Computed values

1. TaBaSe2 (tantalum barium selenide) [No. 187]: DFT-LDA (remark: doubtful: it includes the strain energy of another functional's geometry) E_f -0.74 eV/atom
2. YSc2GaN4 (yttrium scandium gallium nitride) [No. 10]: GGA-PBEsol minimum optical phonon frequency ω_min at the Γ point (imaginary modes negative) -87.81 cm^-1
3. InBN2 [No. 189]: rev-vdW-DF2 volume 12.4 Å3/atom
4. MgSn3O4 [P4mm], at 0.5 GPa: DFT-LDA calculated band gap 1.06 eV
5. WTiCAl [R3m]: PET-MAD-S 1.6 (machine-learned potential) E_f -0.46 eV/atom
6. Ta4SSe7 [No. 156]: DFT-LDA (remark: doubtful) density of states within about 0.4 eV of the Fermi energy 0.648 states/eV per atom
7. HgZn7Te8 (mercury zinc telluride) [No. 6]: r²SCAN mh* (harmonic average over directions) 0.237 mₑ
8. Ba2YTaO6 [Fm-3m]: HSE06@PBE calculated band gap 5.16 eV; vs experiment: band gap 4.6 eV (powder, diffuse reflectance)